First-principles data

SCAN+rVV10 predicts that a (110)-oriented Mg$_2$ZrTi surface (P4mm) (d$_{slab}$ = 6.3 Å) has an average DOS within approximately ±0.2 eV of the Fermi level of 1.315 states/eV per atom. r2SCAN+D3(BJ) gives a neutral Si interstitial in Zr$_2$IrPt$_3$Si$_4$ (P$\bar{4}$m2) (40-atom cell, μ$_i$ = μ$_i$(pure element)) an energy of formation of 3.69 eV. rVV10 predicts that a Cl dopant on a Se site (site 4 of 4) in TiSnPt$_2$Se$_8$ (P$\bar{1}$) (site fraction 1/16) has an average DOS within approximately ±0.4 eV of the Fermi level of 0.317 states/eV per atom. r²SCAN predicts that PdAu$_2$Al$_6$ (C2/m) has an a-axis lattice constant of 7.324 angstrom, a unit cell dimension b of 12.67 angstrom and a c of 4.234 angstrom. BLYP gives orthorhombic SrCuO$_2$ an average DOS within approximately ±0.4 eV of the Fermi level of 0.177 states/eV per atom. GGA-PBEsol predicts that Ta$_2$NbCN$_2$ (P3m1) has an elastic modulus C$_{33}$ of 838.2 GPa, an elastic modulus C$_{44}$ of 190.8 GPa, a Poisson's ratio (Hill) of 0.232, a longitudinal acoustic velocity (polycrystalline average) of 7.024 km s⁻¹, a speed of sound (shear waves, polycrystal) of 4.150 km s⁻¹ and a Debye temperature from elastic wave velocities of 618.6 K. r2SCAN+D3(BJ) predicts that Ta$_5$CdS$_{12}$ (P3) (large pair separation) has a minimum distance between the two cadmium atoms of 6.816 angstrom. r²SCAN predicts that La$_4$NP$_2$Sb (Cmcm) has an average DOS within approximately ±0.4 eV of the Fermi level of 0.137 states/eV per atom. r2SCAN+D3(BJ) predicts that a (100)-oriented NaMg$_2$InSe$_4$ surface (I$\bar{4}$2m) (d$_{slab}$ = 12.5 Å) has a surface energy of 0.75 J m-2. GGA-PBEsol gives a neutral Tl vacancy defect in TlPdF$_3$ (Pm$\bar{3}$m) (40-atom cell, μ$_i$ = μ$_i$(pure element)) an energy of formation of 1.37 eV. r²SCAN predicts that a (110)-oriented TiNi$_8$ surface (I4/mmm) (d$_{slab}$ = 15.8 Å) has a net magnetic moment μ of 0.38 Bohr magnetons per atom. PET-OMAD-S+D3(BJ) (machine-learned potential) predicts that wurtzite HgSe (P63mc) has an isotropic shear modulus μ (Hill approximation) of 10.51 GPa, a Hill Young's modulus E$_H$ of 29.63 GPa, an elastic modulus C$_{11}$ of 68.81 GPa, an elastic modulus C$_{12}$ of 52.68 GPa, an elastic modulus C$_{13}$ of 42.31 GPa and an elastic modulus C$_{33}$ of 84.55 GPa. Experimentally, HgSe (F-43m) has a shear modulus of 14.8 GPa (isotropic average of measured elastic constants). r²SCAN gives a neutral Ti-on-Pd antisite defect (site 3 of 5) in ZrTiPd$_{14}$ (P4/mmm) (32-atom cell, μ$_i$ = μ$_i$(pure element)) an energy of formation of -2.28 eV. GGA-PBEsol gives a (11$\bar{2}$0)-oriented Fe$_2$Co$_2$Ni surface (R3m) (d$_{slab}$ = 7.4 Å) an average DOS within approximately ±0.2 eV of the Fermi level of 1.189 states/eV per atom, a spin polarisation of the electronic states near the Fermi level of -67.92 % and a largest local magnetic moment (spin contribution) of 2.942 μB. r²SCAN predicts that a (010) slab of MnFe$_6$Al$_5$ (approximately 12 Å thick, {110} in cubic notation, with tin replacing the outermost aluminum) has a net magnetic moment μ of 1.11 Bohr magnetons per atom. r2SCAN+rVV10 gives a neutral Ni vacancy defect (site 5 of 5) in LaScNi$_{10}$ (Pmmm) (periodic cell with 24 atoms) an average DOS within approximately ±0.4 eV of the Fermi level of 0.923 states/eV per atom, a spin polarisation of the electronic states near the Fermi level of -51.51 %, a total magnetic moment per cell of 7.152 μB and a largest local magnetic moment (spin contribution) of 0.593 μB. AK13 gives a Cd dopant on a Mn site in SrMnF$_5$ (C2/c) (site fraction 1/4) (remark: not the ground state) a total magnetic moment per cell of 11 μB and a largest local magnetic moment (spin contribution) of 3.560 μB. r²SCAN predicts that a (11$\bar{2}$0)-oriented hexagonal gallium(III) phosphide surface (d$_{slab}$ = 5.7 Å) has an ionization energy of 5.91 eV. When GaP (F-43m) is measured, the ionisation energy is 5.86 eV. r²SCAN gives an As dopant on a P site (9-fold site) in CrNiP (P$\bar{6}$2m) (site fraction 1/9) an a-axis lattice constant of 5.980 angstrom, a c of 3.525 angstrom, a ⟨d$_{NN}$⟩ (dopant site, 9-fold coordination) of 2.415 angstrom and an atomic volume change ΔΩ/Ω$_0$ of 1.556 %. r²SCAN predicts that a neutral Bi vacancy defect in a sheet of Bi$_2$S$_2$Se (periodic cell with 35 atoms) (remark: doubtful) has an E$_{vac}$ − E$_F$ of 6.61 eV. GGA-PBEsol gives Au substituting for Pt in PtGaGe (F-43m) (1 in 8) an average DOS within approximately ±0.4 eV of the Fermi level of 0.292 states/eV per atom. PET-OMat-S (machine-learned potential) predicts that a Lu dopant on a Ti site in TiCoSi (P31m) (site fraction 1/9) has a substitution energy E$_{sub}$ of 0.69 eV. r2SCAN+SOC predicts that a neutral Ga interstitial in YGa$_5$Al (P4/mmm) (28-atom cell, μ$_i$ = μ$_i$(pure element)) has an energy of formation of 0.07 eV. HSE predicts that an As dopant on a Se site in TiSnS$_3$Se (Imm2) (site fraction 1/6) has an average DOS within approximately ±0.4 eV of the Fermi level of 0.133 states/eV per atom. HSE predicts that the (100) surface of Pt2AuAg8 (C2/m) (21.0 Å film) (remark: doubtful: it includes the strain energy of another functional's geometry) has a surface energy of 1.42 J m-2. SevenNet-l3i5 (machine-learned potential) gives an I dopant on a Se site (next to 3 Mn and 1 Ti) in Mn$_2$TiSe$_4$ (P1) (site fraction 1/20) a substitution energy E$_{sub}$ of 0.65 eV. r²SCAN gives a neutral C-on-Ge antisite defect (site 1 of 2) in SnSi$_4$C$_3$Ge$_2$ (P3m1) (periodic cell with 30 atoms) a mean outward displacement of first-shell atoms from the defect site of -0.316 angstrom and a greatest distance moved by any host atom of 0.342 angstrom. r²SCAN predicts that Rb$_3$K$_2$LiBi$_2$ (R$\bar{3}$m) has a bulk modulus K of 12 GPa. r²SCAN gives the (010) surface of SrMgH4 (Cmc21) (13.3 Å film) an ionization energy of 5.13 eV. r2SCAN+D3(BJ)-ATM gives a P dopant on an O site (2-fold site) in Rb$_3$NaW$_2$O$_8$ (P$\bar{3}$m1) (site fraction 1/16) a total magnetic moment per cell of 1 μB and a largest local magnetic moment (spin contribution) of 0.440 μB. HSE gives a (11$\bar{2}$0)-oriented Al$_4$NP$_3$ surface (R3m) (d$_{slab}$ = 9.2 Å) a conduction band minimum below the vacuum level of 4.20 eV. OFR2 gives MnAl$_2$ (Fddd) a net magnetic moment μ of 0.33 Bohr magnetons per atom.